First-principles data

Within r²SCAN, a Sb dopant on an Al site in Mn2CoAl (space group F-43m, No. 216) (sublattice concentration 1/8) (remark: doubtful) is found to have a ΔE_sub of 0.91 eV.
A Na dopant on a Ta site (3-fold site) in hexagonal perovskite Ba5Ta4O15 (sublattice concentration 1/4) was studied in r²SCAN, where its unit cell dimension a equals 5.821 angstrom, its c equals 12.16 angstrom, its avg. dopant–NN distance (3 neighbors) equals 2.299 angstrom and its lattice volume change on a per-atom basis equals 3.334 %.
A two-dimensional (2D) nanosheet of WSnS4 (space group Pmmn, No. 59) (1-layer) was studied in rVV10, where its DOS near EF (about ±0.2 eV) equals 0.352 states/eV per atom.
Within r2SCAN+D3(BJ), a Hf dopant on a Ti site in 1T-titanium(IV) sulfide (space group P-3m1, No. 164) (sublattice concentration 1/9) is found to have a ΔE_sub of -0.72 eV.
Within BLYP, CaLa3In8 (space group R3m) (remark: doubtful: it includes the strain energy of another functional's geometry) is found to have a formation energy of -0.32 eV per atom.
V5Co (space group Cmmm, No. 65) was studied in vdW-DF3-opt2, where its calculated energy band gap equals 0.00 eV.
Within TPSS, CDP (CsH2PO4) (space group Fdd2, No. 43) (remark: doubtful) is found to have a hole effective mass mh* harmonically averaged over directions of 5.223 mₑ.
Within GGA-PBEsol, a neutral vacancy on the Zn sublattice (site 1 of 2) in Mg3Zn4O7 (space group C2/m, No. 12) (42 atoms per supercell) (remark: doubtful: the moment doesn't fit the electron count, so bands are partly filled on this k-mesh) is found to have a cell spin magnetic moment of 1.619 μ_B and a largest atomic spin magnetic moment of 0.130 μ_B.
cobalt(II) selenide (CoSe) (space group P-3m1, No. 164) was studied in LDA, where its DOS near EF (about ±0.4 eV) equals 0.956 states/eV per atom.
The (010) surface of HgZn2S3 (space group Fdd2) (5.9 Å film) was studied in HSE, where its calculated smallest direct gap equals 2.840 eV.
the Rh3Cu(100) surface (space group I4/mmm, No. 139) (slab thickness = 7.5 Å) was studied in GGA-PBEsol, where its DOS near EF (about ±0.2 eV) equals 1.828 states/eV per atom.
The (100) surface of LiCl2 (space group P-1) (17.5 Å film) was studied in BLYP+D3, where its ionization potential equals 6.67 eV.
An In dopant on an Al site in K2H2AlOF5 (space group Cmcm, No. 63) (sublattice concentration 1/4) was studied in HSE, where its unit cell dimension a equals 9.860 angstrom, its b equals 8.126 angstrom, its c equals 7.684 angstrom, its avg. dopant–NN distance (6 neighbors) equals 2.071 angstrom and its lattice volume change on a per-atom basis equals 5.760 %.
Neutral Pd on the Ag site in ScPd2AgGa2 (space group P-3m1, No. 164) (36 atoms per supercell, pure elements as reference) was studied in HSE (remark: doubtful: it includes the strain energy of another functional's geometry), where its E_f equals -1.38 eV.
As measured, undoped RuSi (P213) has a band gap of 0.31 eV (activated resistivity). Within HSE, a Cl dopant on a Si site in FeSi-type ruthenium monosilicide (sublattice concentration 1/16) is found to have a calculated largest energy gap near the Fermi level of 0.495 eV and a calculated highest occupied to lowest unoccupied eigenvalue gap of 0.000 eV.
An Y dopant on a Zr site in ZrNi2Si2 (space group I4/mmm, No. 139) (sublattice concentration 1/5) was studied in r²SCAN, where its DOS near EF (about ±0.4 eV) equals 0.575 states/eV per atom.